{"compound": "Ag₂Cu₂TiTe₄", "space_group": "#121", "system": "+0.75% biaxial strain in the (001) plane", "method": "HSE06", "calculated band gap [eV]": 1.64}
{"compound": "wurtzite BeO", "method": "r2SCANh", "calculated band gap [eV]": 9.56, "observed": "band gap 10.6 eV (wurtzite)"}
{"compound": "LiCaP", "space_group": "P63/mmc", "method": "N12-SX", "calculated band gap [eV]": 1.86}
{"compound": "Mn₂CoGe", "space_group": "#216", "method": "r2SCAN+rVV10", "calculated band gap [eV]": 0.00}
{"compound": "LiCu₂BiS₄", "space_group": "#121", "system": "-1.5% biaxial strain in the (001) plane", "method": "HSE06", "remark": "doubtful", "calculated band gap [eV]": 0.22}
{"compound": "TaRu2In", "space_group": "Fm-3m", "method": "HSE06", "remark": "doubtful", "calculated band gap [eV]": 0.41}
{"compound": "Al2Se2Te", "space_group": "I41md", "method": "OFR2", "calculated band gap [eV]": 2.62}
{"compound": "CaInAlCl₄F₂", "space_group": "#5", "method": "HISS", "calculated band gap [eV]": 5.68}
{"compound": "PdSnBi₂", "space_group": "#65", "method": "r2SCAN-L", "calculated band gap [eV]": 0.00}
{"compound": "Ti₂Pt₂GeSi", "space_group": "#160", "system": "-1.5% uniaxial strain along [0001]", "method": "GW (G₀W₀@r2SCAN)", "calculated band gap [eV]": 1.27}
{"compound": "KCuO", "space_group": "#139", "method": "HSE06", "calculated band gap [eV]": 2.83}
{"compound": "Ga₂SbSe", "space_group": "#166", "method": "HSE06", "calculated band gap [eV]": 0.00}
{"compound": "HfSSe", "space_group": "#186", "method": "HSE06+D3(BJ)", "calculated band gap [eV]": 1.31}
{"compound": "Cd3PBrI2", "space_group": "Pm", "system": "-1.5% uniaxial strain along [010]", "method": "DSH", "calculated band gap [eV]": 2.77}
{"compound": "Al₃BN₄", "space_group": "#215", "system": "at 4.5 GPa", "method": "HSE06", "calculated band gap [eV]": 4.66}
{"compound": "scrutinyite (PbO₂)", "system": "+1% uniaxial strain along [100]", "method": "HSE12+SOC", "calculated band gap [eV]": 0.83, "observed": "unstrained PbO2 (β, P42/mnm): optical gap 1.7 eV"}
{"compound": "SrRuO₃", "space_group": "#140", "system": "+1% uniaxial strain along [001]", "method": "HSE06", "calculated band gap [eV]": 0.00, "observed": "unstrained SrRuO3 (phase not stated): band gap 0 eV (metallic, no gap)"}
{"compound": "GeC", "space_group": "#160", "method": "r²SCAN", "calculated band gap [eV]": 2.33}
{"compound": "FrAuS", "space_group": "Cmcm", "method": "HISS+SOC", "calculated band gap [eV]": 2.82}
{"compound": "Ga₃BP₄", "space_group": "#160", "system": "-2% uniaxial strain along [0001]", "method": "GW (G₀W₀@HSE06)", "calculated band gap [eV]": 1.76}
{"compound": "rhombohedral BaTiO₃", "method": "GW (G₀W₀@PBE)", "calculated band gap [eV]": 3.80, "observed": "BaTiO3 (perovskite): band gap 3.4 eV (thermal gap (electron-hole ionisation enthalpy), extrapolated to 0 K)"}
{"compound": "hexagonal Mn₃Sn", "method": "PBEsol", "calculated band gap [eV]": 0.00, "observed": "band gap 0 eV (a metal, no gap)"}
{"compound": "AgSn₂", "space_group": "#194", "system": "on the lattice of AgIn2", "method": "LDA", "calculated band gap [eV]": 0.00}
{"compound": "rock-salt YN", "space_group": "Fm-3m", "system": "+2.4% shear strain between [001] and [110]", "method": "PBEsol", "remark": "doubtful: the gap is so narrow that the bands may be crossed or inverted", "calculated band gap [eV]": 0.02, "observed": "unstrained YN (Fm-3m): band gap 1.5 eV"}